r2SCAN meta-GGA predicts that hexagonal Mn2Fe3Ge (P6_3/mmc) has a theoretical band gap of 0.00 eV. HSE06 hybrid DFT gives AlV3O9 (C2/c) a theoretical band gap of 3.90 eV. r2SCAN+rVV10 gives rhombohedral BeB12N2 (R-3m) a theoretical band gap of 3.12 eV. HSE06 hybrid DFT predicts that orthorhombic In2ClF (Pmc2_1) has a theoretical band gap of 0.74 eV. r2SCAN meta-GGA gives tetragonal ZrOsB (I4_1md) a theoretical band gap of 0.00 eV. HSE06 hybrid DFT predicts that orthorhombic ZnMnO2 (Pna2_1) has a theoretical band gap of 2.17 eV. DD-r2SCANH with spin-orbit coupling gives rhombohedral LiCuMg3S4 (R3m) a theoretical band gap of 3.50 eV. In experiments on ZnCo2O4 (Fd-3m), the optical gap is 2.26 eV (film, optical transmission). HSE06 hybrid DFT gives cubic ZnCo2O4 (Fd-3m) a theoretical band gap of 4.01 eV. r2SCAN meta-GGA gives YPd2O4 (I41/a) a theoretical band gap of 0.00 eV. r2SCAN meta-GGA gives rhombohedral Ca4Bi2O9 (R-3c) a theoretical band gap of 2.59 eV. Measurements on MnB (Pnma) find a band gap of 0 eV (a metal, no gap). r2SCAN meta-GGA predicts that MnB (I41/amd) has a theoretical band gap of 0.00 eV. DD-RSH-CAM with spin-orbit coupling predicts that hexagonal KBeAs (P6_3/mmc) has a theoretical band gap of 1.99 eV. HSE06 hybrid DFT predicts that orthorhombic CaCo2O4 (Pnma) has a theoretical band gap of 3.55 eV. HSE06 hybrid DFT gives PbHfO4 (Pnc2) a theoretical band gap of 2.79 eV. Experiment gives SiO2 (amorphous, fused silica) a band gap of 9.0 eV (298 K). DD-r2SCANH predicts that β-tridymite SiO2 (P6_3/mmc) has a theoretical band gap of 10.45 eV. Experimentally, Sr3Cu2Sc2O5S2 (I4/mmm) has a band gap of 3.11 eV (powder, diffuse reflectance). HSE06 hybrid DFT gives tetragonal Sr3Cu2Sc2O5S2 (I4/mmm) a theoretical band gap of 3.11 eV. GW (G0W0 from r2SCAN) gives NaMgZnAlS4 (I-4) (start: r²SCAN) a theoretical band gap of 4.90 eV. DD-r2SCANH with spin-orbit coupling predicts that tetragonal ordered BeTe0.5Se0.5 (I-42d) has a theoretical band gap of 3.19 eV. HSE06 hybrid DFT predicts that monoclinic PbHg4Zn4Sn3O16 (P2) has a theoretical band gap of 1.50 eV. HSE06 hybrid DFT gives NH4Lu2Be2F11 (P63) a theoretical band gap of 8.46 eV. r2SCAN meta-GGA predicts that tetragonal MgAl2Te2O10 (P4_2/mnm) has a theoretical band gap of 2.19 eV. HSE06 hybrid DFT gives rhombohedral Rb2CaHf3O8 (R-3m) a theoretical band gap of 5.76 eV. r2SCAN meta-GGA predicts that tetragonal ZnGa2GeP4 (P-42m) has a theoretical band gap of 0.60 eV. r2SCAN meta-GGA predicts that hexagonal Zr2BeB3 (P6/mmm) has a theoretical band gap of 0.00 eV.